1. r-boron nitride, neutral hydrogen in an interstitial position, supercell of 50 atoms: LDA (remark: doubtful) net spin moment of the cell 0.000 μB, largest spin moment on one atom 0.000 μB
2. barium metavanadate (BaV₂O₆) (P2₁/c), (010) surface, 5.3 Å thick layer: HSE06 electron affinity 3.23 eV
3. Hf₂ZrTiSe₈ (C2/m), 2D slab, 2 ML: HSE06+D3 electron affinity 5.13 eV
4. copper disulphide (CuS₂) (R3̄m): r2SCAN+D3(BJ) density of states within about 0.4 eV of the Fermi level 0.381 states/eV per atom
5. Cu4MnTe4 (I-42m), I substituting for Te, 1 in 16: HSE06 net spin moment of the cell 14.12 μB, largest spin moment on one atom 4.288 μB
6. ZrCoGa₂ (Cmcm): r2SCAN density of states within about 0.4 eV of the Fermi level 0.541 states/eV per atom
7. Co2Pt, (001) film, about 11 Å thick, with Rh for the outermost Co: mBEEF (remark: doubtful) density of states within about 0.2 eV of the Fermi level 0.979 states/eV per atom, spin polarisation near the Fermi level -57.34 %
8. brownmillerite C2A, arsenic dopant on an oxygen site (site 1 of 3), 10% As-doped: r2SCAN net spin moment of the cell 1 μB, largest spin moment on one atom 0.495 μB
9. stannite Cu₂HgSnTe₄, chromium dopant on a tin site, 1-in-4 replacement: PBEsol substitution energy 1.14 eV
10. Mg2Pd4Sn3, (001) film, about 9 Å thick ({0001} on the underlying hexagonal axes), with Ga for the outermost Sn: PBEsol mean distance to the nearest neighbour 2.614 Å, height between the outermost atoms 6.684 Å, distance from a replaced site to the nearest atom of the rest of the film 2.547 Å
11. Co₃Cu₃S₈ (R3̄m), iron dopant on a copper site (6-fold site), 1-in-6 replacement: PBEsol substitution energy -1.30 eV
12. In₂BNP₂ (P3m1), germanium dopant on a boron site, 1-in-4 replacement: PBEsol density of states within about 0.4 eV of the Fermi level 0.143 states/eV per atom
13. Pd₃AuSb₈ (R3̄), bismuth dopant on an antimony site (next to 1 Au, 2 Pd and 1 Sb), 1-in-16 replacement: r2SCAN+rVV10+SOC (remark: doubtful: it includes the strain energy of another functional's geometry) substitution energy 0.33 eV
14. chalcopyrite CuAlSe2 (I-42d), Ni substituting for Cu, 25% Ni: r2SCAN theoretical widest gap near the Fermi level 0.549 eV, theoretical gap between filled and empty levels 0.549 eV [observed: undoped CuAlSe2 (chalcopyrite, I-42d): band gap = 2.67 eV (298 K)]
15. KNaTlPO₄ (I4̄): HSE06 formation energy -2.03 eV/atom
16. CdIn₄P₄S (R3m), germanium dopant on an indium site (site 4 of 4), 1-in-16 replacement: PBEsol substitution energy 1.03 eV
17. HgZn₃Se₂Te₂ (P3m1), antimony dopant on a selenium site (next to 4 Zn), 1-in-8 replacement: MS-B86bl (remark: doubtful: it includes the strain energy of another functional's geometry) substitution energy 1.67 eV
18. thallous bromide (TlBr) (P6₃/mmc): r2SCAN+rVV10+SOC volume 35.2 Å³/atom [observed: TlBr (Pm-3m): volume = 31.52 Å³/atom (diffraction)]
19. FeCo₂Pt (P4/mmm), neutral cobalt on the platinum site, pure-element reservoirs, 32-atom supercell: BEEF-vdW (remark: doubtful: it includes the strain energy of another functional's geometry) formation energy 0.48 eV
20. strontium dialuminate (SrAl₄O₇) (C2/c), mercury dopant on an aluminum site (site 1 of 2), 1-in-16 replacement: HISS theoretical widest gap near the Fermi level 4.104 eV, theoretical gap between filled and empty levels 2.001 eV, net spin moment of the cell 1 μB, largest spin moment on one atom 0.261 μB [observed: SrAl4O7 (C2/c): optical gap = 5.11 eV (powder, doped with 15% Dy3+, combustion synthesis, UV absorption)]
21. Mo2Se3Te (C2/m): vdW-DF-cx (remark: doubtful: it includes the strain energy of another functional's geometry) formation energy -0.57 eV/atom
22. Ag6TeO8 (R-3), neutral Ag vacancy, 30-atom cell, from the pure elements: HSE06 (remark: doubtful: it includes the strain energy of another functional's geometry) formation energy 0.53 eV
23. MgYPt₂ (Fm3̄m): SevenNet-l3i5 (machine-learned potential) lowest optical phonon at the zone centre (negative if imaginary) 54.48 cm⁻¹
24. RbK₃Au₂P₂ (Pm), neutral vacancy on the phosphorus sublattice (site 1 of 2), supercell of 32 atoms: HSE06 theoretical widest gap near the Fermi level 1.077 eV, theoretical gap between filled and empty levels 0.070 eV, net spin moment of the cell 1 μB, largest spin moment on one atom 0.041 μB
25. VTa₂NbC₄ (112̄0) surface (R3̄m), 4.6 Å thick layer: HSE06 (remark: doubtful: it includes the strain energy of another functional's geometry) surface energy 3.59 J/m2
26. Zr3MoSi2 (Pmc21), Mn substituting for Mo, 1 in 4: HSE06 density of states within about 0.4 eV of the Fermi level 0.502 states/eV per atom, spin polarisation near the Fermi level 1.34 %, net spin moment of the cell 3.485 μB, largest spin moment on one atom 4.023 μB
27. AuAg₄In (C2/m): r2SCAN shortest distance between two atoms 2.867 Å
28. IrSbAs (100) surface (P2₁/c), 11.6 Å thick layer: r2SCAN surface energy 1.24 J/m2
29. TiCoPtAl (I4̄m2), tantalum dopant on a titanium site, 1-in-8 replacement: HSE06 (remark: doubtful: the average over energy may be far from the value at the Fermi level itself, and can even change the other way) density of states within about 0.4 eV of the Fermi level 0.325 states/eV per atom
30. Nb3W6TaMo2 (Immm): PBEsol density of states within about 0.4 eV of the Fermi level 0.473 states/eV per atom, shear modulus (Hill average) 119.7 GPa, Young's modulus (Hill average) 313.2 GPa, highest zone-centre vibration of the computed cell 270.6 cm⁻¹, energy of mixing from NbW2Mo and NbW2Ta in the Immm structure -6.980 meV/atom, Poisson's ratio (Hill average) 0.308
31. LaZnAl (C2/m): HSE06 density of states within about 0.4 eV of the Fermi level 0.401 states/eV per atom
32. Cd₄Zn₄S₅Te₃ (P3m1), neutral vacancy on the zinc sublattice (next to 3 S and 1 Te), pure-element reservoirs, 48-atom supercell: WC (remark: doubtful: it includes the strain energy of another functional's geometry) formation energy 2.67 eV